PBE run on luberoite (Pt5Se4) finished: average volume per atom = 19 Å3/atom [experiment: volume 18.35 Å³/atom (diffraction)]
vdW-DF2 run on C15 Fe2Y [No. 227] finished: lattice parameter a = 7.420 Å [experiment: a = 7.36 Å]
revPBE run on B11 ZrAg [P4/nmm] finished: lattice parameter a = 3.516 Å, c-axis lattice parameter = 6.699 Å [experiment: a = 3.47 Å (TiCu type (B11))]
PBEsol run on Na2WO4 [Fd-3m] finished: average volume per atom = 14 Å3/atom [experiment: volume 13.59 Å³/atom (298 K, diffraction)]
B3LYP run on andradite (Fe2Ca3Si3O12) finished: formation energy per atom = -2.9 eV atom⁻¹ [experiment: formation enthalpy -5775 kJ/mol (andradite, 298 K)]
PBE+D3 run on beta-AgI [P63mc] finished: formation energy per atom = -0.1 eV atom⁻¹ [experiment: formation enthalpy -14.91 kcal/mol (iodargyrite, 298 K)]
HSE06+D3 run on downeyite (SeO2) finished: calculated min. direct gap = 5.46 eV
HSE06+D3 run on BiAgP2Se6 [No. 148] finished: calculated band gap E_g = 2.0 eV [experiment: band gap 1.6 eV (an indirect gap, at 20 K, by optical transmission, on a thin flake)]
r2SCAN0 run on PbTl4Te3 [No. 140] finished: formation energy per atom = -0.5 eV atom⁻¹
rev-vdW-DF2 run on 1T-TiTe2 [P-3m1] finished: magnetization M = 0.0 μB/atom
GLLB-SC run on SbTeI [No. 12], r2SCAN+rVV10 optimized structure finished: calculated min. direct gap = 1.69 eV
PBE0 run on A15 GaCr3 [No. 223] finished: formation energy per atom = -0.1 eV atom⁻¹ [experiment: formation enthalpy -47.1 kJ/mol (give or take 0.019, by high-temperature direct synthesis calorimetry)]
rVV10 run on ErAu2 [I4/mmm] finished: lattice parameter a = 3.743 Å, c-axis lattice parameter = 9.104 Å [experiment: a = 3.662, c = 8.92 Å (diffraction)]
PBE run on Pt2Ho [No. 227] finished: lattice parameter a = 7.671 Å [experiment: a = 7.591 Å (powder X-ray diffraction)]
r2SCAN+rVV10 run on Heusler SnTiCo2 finished: magnetization M = 0.5 μB/atom [experiment: saturation moment per atom 0.5 μB (L2_1 Heusler)]
PBE run on cubic SrTiO3 [Pm-3m] (remark: the highest of several) finished: Γ-point LO phonon wavenumber = 731 cm-1
revPBE run on Au2Lu [No. 139] finished: formation energy per atom = -0.8 eV atom⁻¹
BLYP run on CoP [Pnma] finished: magnetization M = 0.0 μB/atom
MS2 run on cubic V4GaS8 finished: average volume per atom = 18 Å3/atom [experiment: volume 17.34 Å³/atom (diffraction)]
r2SCAN, corrected for spin-orbit coupling run on L12 TaRh3 [Pm-3m] finished: formation energy per atom = -0.6 eV atom⁻¹
rVV10 run on titanite-type CaSi2O5 [No. 15] finished: C33 = 344 GPa, C44 = 22.9 GPa, C66 = 85.4 GPa
revPBE+D3 run on full-Heusler FeCo2Si finished: magnetization M = 1.4 μB/atom [experiment: saturation moment per atom 1.468 μB]
PBE run on spinel CdCr2S4 [Fd-3m] finished: average volume per atom = 20 Å3/atom [experiment: volume 19.05 Å³/atom (diffraction)]
vdW-DF-cx run on delafossite LaCuO2 [R-3m] finished: formation energy per atom = -2.4 eV atom⁻¹
vdW-DF3-opt2 run on eulytine-type Bi4Ge3O12 finished: calculated min. direct gap = 3.59 eV [experiment: band gap 4.1 eV (eulytite, 298 K, approximate value)]
r2SCANh run on tetragonal LaC2 [No. 139] finished: average volume per atom = 17 Å3/atom [experiment: volume 16.95 Å³/atom (diffraction)]
HSE06 run on WCaO4 [No. 88], at the r²SCAN equilibrium geometry finished: calculated band gap E_g = 5.7 eV
r2SCAN-L run on C15 Cr2Nb [No. 227] finished: magnetization M = 0.0 μB/atom
optB86b-vdW run on ThCr2Si2-type BaPd2As2 [I4/mmm] finished: lattice parameter a = 4.500 Å, c-axis lattice parameter = 10.401 Å [experiment: a = 4.489, c = 10.322 Å (ThCr2Si2-type tetragonal, single crystal, 300 K, powder X-ray diffraction)]
r2SCAN0 run on zinc blende HgSe finished: bulk modulus B_0 = 55 GPa [experiment: bulk modulus 50 GPa (zincblende)]
BEEF-vdW run on Pb2RbCl5 [No. 14] finished: lattice parameter a = 9.187 Å, b-axis lattice constant = 8.488 Å, c-axis lattice parameter = 12.917 Å, β angle = 90.62 degrees
LDA run on AlTi4N3 [P63/mmc] finished: formation energy per atom = -1.8 eV atom⁻¹